Calculated properties

## ScTaGa2 [#25]
PET-OMAD-S (machine-learned potential) results
volume: 18 Å³/atom

## silica (SiO2) [#5]
DFT (PBE) results
volume: 18 Å³/atom
measured: SiO2 (P3221): volume 12.56 Å³/atom (298 K, diffraction)

## CdSeO4 [Cmcm]
SevenNet-l3i5 (machine-learned potential) results
volume: 15 Å³/atom

## selenospinel CuRh2Se4, +0.5% biaxial strain in the (110) plane
CHGNet 0.3.0 (machine-learned potential) results
volume: 20 Å³/atom

## Hg2Zn2S3Se [#156]
r2SCAN meta-GGA results
volume: 23 Å³/atom

## B1 sodium chloride
DFT (PBE) results
volume: 23 Å³/atom
measured: volume 22.43 Å³/atom (diffraction)

## ordered GaAs0.75Sb0.25 [#38]
DFT-LDA results
volume: 23 Å³/atom

## NaLaZr2O6 [#225]
PET-MAD-S 1.6 (machine-learned potential) results
volume: 14 Å³/atom